Formula & Symmetry & Case & Functional & Remark & Result & lab value \\
\hline
Ba3Sr3Pb2SbGe3 & No. 5 & ε_biax = +2% in the (010) plane & r2SCAN & - & cell volume per atom 35.8 Å^3/atom & - \\
Y3Fe2Au & P4/mmm & on the lattice of Y3Ru2Au & HSEsol & - & near-Fermi-level density of states (DOS, window half-width ≈ 0.2 eV) 0.514 states/eV per atom; spin polarization P close to the Fermi level 1.34 %; largest on-site spin moment 3.204 Bohr magnetons & - \\
Al3PAsSb & No. 156 & at the lattice parameters of Ga3PAsSb & r2SCAN & - & mean NN distance 2.439 angstrom; mean distance between the aluminum site and the 4 closest atoms 2.493 angstrom & - \\
Ca3SiO & No. 74 & uniaxial [100] strain of -1% & MACE-MPA-0+D3(BJ) (machine-learned potential) & - & elastic strain energy 0.751 meV atom⁻¹; σ (uniaxial, tension positive) -1.169 GPa & - \\
β-Si3N4 & P63/m & -2.4% uniaxial strain along [0001] & LDA & - & electron band mass 0.77 m_0 & Si3N4 (amorphous): electron mass = 0.5 m_e (film, approximate value) \\
Ti3Mo2Ru5 & No. 123 & - & PBEsol & - & second-order elastic constant C33 374.2 GPa; second-order elastic constant C44 110.5 GPa; Hill-averaged Poisson ratio 0.318; longitudinal sound velocity vl (polycrystalline) 6.409 km s⁻¹; speed of sound (shear waves, polycrystal) 3.311 km s⁻¹; θD^el 455.3 K & - \\
ordered Hf1.5Zr0.5C & No. 6 & uniaxial [010] strain of +2% & WC & - & near-Fermi-level density of states (DOS, window half-width ≈ 0.2 eV) 0.557 states/eV per atom & - \\
RuCo2IrRh2Al6 & No. 25 & ordering with Pmm2 symmetry, 33% of pairs unlike & r2SCAN & - & calculated band gap 0.00 eV & - \\
In2Bi3Sb & P-6m2 & -3% uniaxial strain along [0001] & SCAN & doubtful: the k-mesh, or the interpolation on it, may be too coarse & near-Fermi-level density of states (DOS, window half-width ≈ 0.2 eV) 0.483 states/eV per atom & - \\
Ta2C3 & No. 63 & - & LDA & - & near-Fermi-level density of states (DOS, window half-width ≈ 0.2 eV) 0.307 states/eV per atom & - \\
Ta4Cu5 & No. 139 & - & r2SCAN & - & ρ 13.00 g/cm^3; mean NN distance 2.668 angstrom; lattice constant a 8.707 angstrom; c-axis lattice parameter 3.509 angstrom; mean distance between the copper site and the 12 closest atoms 2.753 angstrom & - \\
UBiTe & No. 129 & ε_biax = +2% in the (001) plane & rVV10 & - & calculated band gap 0.00 eV & - \\
GaBr2I & No. 194 & - & HSE06 & - & calculated min. direct gap 2.036 eV & - \\
VGa2 & No. 180 & - & PBEsol & doubtful: the cell is unstable against strain in DFT & second-order elastic constant C11 195.9 GPa; second-order elastic constant C12 78.74 GPa; second-order elastic constant C13 77.55 GPa; second-order elastic constant C33 302.5 GPa; second-order elastic constant C44 -56.69 GPa & - \\
HfCo2Sn & No. 131 & ferromagnetic (100) planes stacked antiferromagnetically & r2SCAN & doubtful: it includes the strain energy of another functional's geometry & energy relative to the ferromagnetically initialized state 112.5 meV per Co atom & - \\
CaSn2Bi2 & R-3m & - & r2SCAN & - & lattice constant a 4.538 angstrom; c-axis lattice parameter 27.41 angstrom; ρ 7.086 g/cm^3; mean NN distance 3.092 angstrom; distance from bismuth to the closest atom in its first coordination shell 3.043 angstrom; maximum first-shell bond length around bismuth 3.285 angstrom & - \\
LaAlSiO & No. 186 & under 5 GPa & HSE06 & - & lattice constant a 4.058 angstrom; c-axis lattice parameter 10.50 angstrom; ρ 4.656 g/cm^3; mean NN distance 2.126 angstrom; distance from aluminum to the closest atom in its first coordination shell 1.807 angstrom; maximum first-shell bond length around aluminum 1.807 angstrom & - \\
RuB & P-6m2 & +1.6% uniaxial strain along [11-20] & AM05 & - & calculated band gap 0.00 eV & - \\
FeMoO4Cl & No. 129 & - & sX-LDA & - & net magnetic moment μ 0.00 μB per atom & - \\
Sr2LaMn2O7 & No. 107 & FM spin arrangement & r2SCAN & - & near-Fermi-level density of states (DOS, window half-width ≈ 0.4 eV) 0.090 states/eV per atom; spin polarization P close to the Fermi level 99.90 %; largest on-site spin moment 3.317 Bohr magnetons & Sr2LaMn2O7 (bilayer Ruddlesden-Popper, tetragonal, type-A AFM, I4/mmm): ordered moment = 2.63 μB (for Mn, 20 K, single crystal neutron diffraction) \\
Ta8Re & No. 139 & - & PBEsol & without LO-TO splitting & highest optical phonon frequency at Γ 166 cm^-1 & - \\
SnPtS4 & No. 156 & ε_biax = -3% in the (0001) plane & rev-vdW-DF2 & - & εzz (z normal to the (0001) plane) 3.401 % & - \\
Rh6CuNiAl4 & No. 139 & ε_biax = -2.4% in the (001) plane & PET-OMat-S (machine-learned potential) & - & elastic strain energy 13.19 meV atom⁻¹; half-trace of the in-plane stress tensor (compression negative) -6.483 GPa & - \\
ordered Ta0.875Nb0.125 & No. 12 & - & PBEsol & - & near-Fermi-level density of states (DOS, window half-width ≈ 0.2 eV) 1.327 states/eV per atom & - \\
Ir3Ge4 & No. 166 & - & MACE-MPA-0 (machine-learned potential) & - & second-order elastic constant C44 70.77 GPa; Hill-averaged Poisson ratio 0.380; longitudinal sound velocity vl (polycrystalline) 4.149 km s⁻¹; speed of sound (shear waves, polycrystal) 1.827 km s⁻¹; θD^el 239.0 K & - \\
Zr3Se2 & No. 139 & under 3 GPa & r²SCAN+D3(BJ) & - & change in cell volume -4.011 % & - \\
B2Al5As4Bi3 & No. 160 & under 2 GPa & r2SCAN & - & near-Fermi-level density of states (DOS, window half-width ≈ 0.4 eV) 0.112 states/eV per atom & - \\
CdZrF6 (cadmium hexafluorozirconate) & No. 163 & - & r2SCAN & - & calculated band gap 6.59 eV & - \\
BaY2Se3 & No. 164 & ordered variant in P-3m1 & PBEsol & doubtful & energy relative to the C2/m ordering 20.17 meV atom⁻¹ & - \\
YGaO3 & Imma & - & HSE03 & - & calculated band gap 5.37 eV & - \\
ordered Mg0.25Cd0.75Te & No. 121 & ε_biax = +0.75% in the (110) plane & PBEsol & - & electron band mass 0.09 m_0 & - \\
BaSrIn4O8 & No. 6 & under 8 GPa & PBEsol & - & electron band mass 0.32 m_0 & - \\